Calculations on MnFe4Ge3 (Im-3m) with DFT-PBEsol yield a cell volume per atom of 11.3 Å³ per atom. With DFT-HSE06, we obtain for Sn2CdTeS2 (Cmcm) a cell volume per atom of 26.8 Å³ per atom. Calculations on MgAuP (P3m1) with DFT-PBEsol yield a cell volume per atom of 19.8 Å³ per atom. With DFT-r2SCAN, we obtain for Ca5In (P-1) a cell volume per atom of 37.5 Å³ per atom. Calculations on CuAgGa4As2Te4 (C222) with rVV10 yield a cell volume per atom of 28.4 Å³ per atom. Calculations on Ti4WCo3 (P4/mmm) with EAM (force field) yield a cell volume per atom of 14.9 Å³ per atom. With PET-OMat-S (machine-learned potential), we obtain for HfAu2Zn (Fm-3m) a cell volume per atom of 17.9 Å³ per atom. Calculations on Hf3ZrC2N2 (R3m) with DFT-r2SCAN yield a cell volume per atom of 12.2 Å³ per atom. Calculations on ordered Sn0.25Ge0.75O (P1) with r2SCAN+rVV10 yield a cell volume per atom of 16.3 Å³ per atom. Calculations on Ba4Au3 (R-3m) with PET-OMat-S (machine-learned potential) yield a cell volume per atom of 37.7 Å³ per atom. With DFT-r2SCAN, we obtain for Ti3Sb (Pm-3m) a cell volume per atom of 17.8 Å³ per atom. Experimentally, Ti3Sb (Pm-3n) has a volume of 17.76 Å³/atom (diffraction). With MACE-MPA-0 (machine-learned potential), we obtain for β-tridymite SiO2 (P63/mmc) a cell volume per atom of 17.3 Å³ per atom. In experiments on it, the volume is 15.23 Å³/atom (diffraction). Calculations on Ba3LaO4 (C2/m) with SevenNet-0 (machine-learned potential) yield a cell volume per atom of 20.9 Å³ per atom. Calculations on MgLaAg (P-62m) with DFT-r2SCAN yield a cell volume per atom of 26.2 Å³ per atom. With DFT-PBEsol, we obtain for Ag2CdSiS2Se2 (Fmm2) a cell volume per atom of 23.2 Å³ per atom. With r2SCAN+D3(BJ), we obtain for MoVS4 (Cm) a cell volume per atom of 17.3 Å³ per atom. Calculations on PbMnBr4 (P2/m) with HSE06+D3 yield a cell volume per atom of 32.1 Å³ per atom. Calculations on TaV3Pt8Ni4 (I222) with MACE-MPA-0 (machine-learned potential) yield a cell volume per atom of 14.1 Å³ per atom. With PET-OMAD-S (machine-learned potential), we obtain for Y4Pt4GaSn (P4/m) a cell volume per atom of 20.9 Å³ per atom. With r2SCAN+D3(BJ), we obtain for LaTlI (P-3m1) a cell volume per atom of 37.1 Å³ per atom. With DFT-PBEsol, we obtain for Ru5Pt (P-6m2) a cell volume per atom of 13.6 Å³ per atom. Calculations on Al2AsSb (Fdd2) with SevenNet-0 (machine-learned potential) yield a cell volume per atom of 26.5 Å³ per atom. With DFT-PBEsol, we obtain for Sr4SnS5 (I4/m) a cell volume per atom of 26.2 Å³ per atom. Calculations on Ta4Pt2CoNiCu4Al4 (I-42m) with DFT-PBEsol yield a cell volume per atom of 14.0 Å³ per atom. Calculations on AgCu3 (Imma) with DFT-r2SCAN yield a cell volume per atom of 12.9 Å³ per atom. With DFT-PBEsol, we obtain for ZrMnIn3 (P2/m) (remark: not the ground state) a cell volume per atom of 20.1 Å³ per atom. Calculations on KRb3Li4Te4 (I4mm) with DFT-PBEsol yield a cell volume per atom of 30.8 Å³ per atom. With DFT-PBEsol, we obtain for GaAl3PSb3 (R3m) a cell volume per atom of 26.9 Å³ per atom. Calculations on IrRh2Zn (I-4m2) with DFT-r2SCAN yield a cell volume per atom of 13.7 Å³ per atom. Calculations on Zr3TiW2Si4 (Amm2) with PET-OMAD-S (machine-learned potential) yield a cell volume per atom of 16.1 Å³ per atom. Calculations on Sc4AgZn (P4/mmm) with DFT-r2SCAN yield a cell volume per atom of 21.4 Å³ per atom. With DFT-r2SCAN, we obtain for NaCP (Pmmn) a cell volume per atom of 23.2 Å³ per atom.